Formula & Symmetry & System & experiment & Theory & Remark & Result \\
\hline
Ge3C & Pmn21 & - & - & PET-OMAD-S (machine-learned potential) & - & GH 58.67 GPa; polycrystalline Young's modulus (Hill) 147.3 GPa; Poisson's ratio (Hill) 0.256; estimated Vickers hardness (empirical correlation) 8.859 GPa; polycrystalline P-wave velocity 5.608 km/s; isotropic aggregate VS 3.213 km/s \\
W3TaN4 & Amm2, No. 38 & +1% (001) biaxial strain & - & r²SCAN & - & N(E) within ~0.2 eV of EF 0.444 states/eV per atom; energy relative to the unstrained structure 5.018 meV per atom; average in-plane stress (σxx + σyy)/2 (tensile > 0) 7.830 GPa \\
MnZnO2 & C2/m, No. 12 & - & - & GGA-PBE & - & density 5.943 g/cc; average nearest-neighbor distance ⟨dNN⟩ 2.171 Å; unit cell dimension a 5.330 Å; unit-cell parameter b 3.128 Å; unit-cell parameter c 5.404 Å; conventional unit cell angle β 109.2 degrees \\
VTi2HfO8 & Pmmm, No. 47 & - & - & GGA-PBE & - & volume 11.1 Å^3/atom \\
WNbSe3Te & P3m1, No. 156 & -1.5% (0001) biaxial strain & - & r2SCAN+rVV10 & - & volume 22.1 Å^3/atom \\
NaCdC12 & P6/mmm & - & - & r²SCAN & - & N(E) within ~0.4 eV of EF 0.144 states/eV per atom \\
CdSnS2 & P4mm & at 2 GPa & - & rev-vdW-DF2 & - & (V − V0)/V0 -8.092 % \\
TiGe & P4/nmm, No. 129 & - & - & vdW-DF2 & - & computed bandgap energy 0.00 eV \\
Sn3AlBa4 & Pmm2, No. 25 & +3.6% (001) biaxial strain & - & revTPSS & - & computed bandgap energy 0.00 eV \\
Li2NbBiO6 & R3 & +1% uniaxial strain along [0001] & - & DFT-LDA & - & volume 11.4 Å^3/atom \\
ordered Ge1.5Si1.5N4 & R3, No. 146 & - & - & MACE-MPA-0 (machine-learned potential) & - & elastic modulus C44 105.2 GPa; Poisson's ratio (Hill) 0.268; estimated Vickers hardness (empirical correlation) 17.85 GPa; polycrystalline P-wave velocity 9.018 km/s; isotropic aggregate VS 5.080 km/s; θD^el 763.0 K \\
Ni4Pd3Ge4Si & I4mm, No. 107 & +1% (001) biaxial strain & - & r²SCAN & - & N(E) within ~0.4 eV of EF 0.395 states/eV per atom; energy relative to the unstrained structure 1.705 meV per atom; average in-plane stress (σxx + σyy)/2 (tensile > 0) 2.079 GPa \\
Ta3CN2 & P-6m2 & - & - & MACE-MPA-0 (machine-learned potential) & - & formation energy from the elements -0.79 eV atom⁻¹ \\
SnZn2SiO6 & R3, No. 146 & - & - & rigid-ion Morse (force field) & - & volume 10.1 Å^3/atom \\
Al4P3N & P-43m, No. 215 & - & - & GFN1-xTB (tight binding) & without LO-TO splitting & top zone-centre optical mode 383 1/cm \\
ordered GaP0.5As0.5 & R3m, No. 160 & at the lattice parameters of In2PAs & GaP0.5As0.5 (alloy, F-43m): smallest direct gap = 2.04 eV (polycrystal, 1e+17 carriers per cm³, 300 K, electroreflectance) & PBE0 & - & computed Eg^dir 0.442 eV \\
ordered Sn0.75Si0.25O2 & Immm, No. 71 & chemically ordered, Imm2 & - & PBE+D3(BJ) & doubtful: it includes the strain energy of another functional's geometry & configurational energy (Immm ordering taken as zero) -0.044 meV per atom \\
α-LiFeO2-type InLiO2 & - & +1.2% (100) biaxial strain & - & GGA-PBEsol & without LO-TO splitting & top zone-centre optical mode 570 1/cm \\
AlInCu2O4 & P-3m1, No. 164 & - & - & SevenNet-l3i5+D3(BJ) (machine-learned potential) & - & bulk modulus 151 GPa \\
ordered W0.75Mo0.25O3 & P4mm, No. 99 & +2% (001) biaxial strain & - & GGA-PBEsol & - & ε⊥ (normal to the (001) plane) -1.485 % \\
AlScO3 & R3c, No. 161 & - & - & revPBE & doubtful & average electron effective mass 2.80 m_e \\
Ti2LaNaO6 & I-42m, No. 121 & P = 4 GPa & - & GGA-PBEsol & - & unit cell dimension a 5.363 Å; unit-cell parameter c 7.755 Å; density 5.266 g/cc; average nearest-neighbor distance ⟨dNN⟩ 2.040 Å \\
BN & - & two-dimensional structure, biaxial in-plane strain ε = +2.25% & - & GGA-PBE & - & average nearest-neighbor distance ⟨dNN⟩ 1.483 Å; thickness t measured between outermost atomic centres 0.000 Å; distance from boron to the closest atom in its first coordination shell 1.483 Å; maximum first-shell bond length around boron 1.483 Å \\
MnW & Cmmm, No. 65 & - & - & vdW-DF-cx & - & net magnetic moment μ 0.61 μB per atom \\
Al4PSbAs2 & I-4, No. 82 & +0.8% (001) biaxial strain & - & GFN1-xTB (tight binding) & - & volume 22.5 Å^3/atom \\
AgBSi & P63/mmc, No. 194 & - & - & DFT-LDA & - & N(E) within ~0.2 eV of EF 0.147 states/eV per atom \\
zinc-blende TaN & F-43m, No. 216 & - & - & PW91 & - & N(E) within ~0.2 eV of EF 0.642 states/eV per atom; average Fermi velocity 3.858 10⁵ m/s \\
HfZr2TiO8 & P-4m2 & at 4 GPa & - & GGA-PBE & - & volume 10.9 Å^3/atom \\
Sn2GaAuO6 & R3, No. 146 & - & - & SevenNet-0 (machine-learned potential) & - & bulk modulus 133 GPa \\
WN & P63/mmc & at 8 GPa & WN (P-6m2) at ambient pressure: volume = 10.23 Å³/atom (diffraction) & SevenNet-0 (machine-learned potential) & - & volume 10.1 Å^3/atom \\
Sn2CuAu2Pd3 & Pmm2, No. 25 & - & - & r²SCAN & - & N(E) within ~0.2 eV of EF 0.349 states/eV per atom \\
CuGaO2 & P3m1 & - & - & MACE-MPA-0 (machine-learned potential) & - & GH 15.87 GPa; polycrystalline Young's modulus (Hill) 41.96 GPa; elastic modulus C11 100.8 GPa; elastic modulus C12 56.01 GPa; elastic modulus C13 15.17 GPa; elastic modulus C33 39.28 GPa \\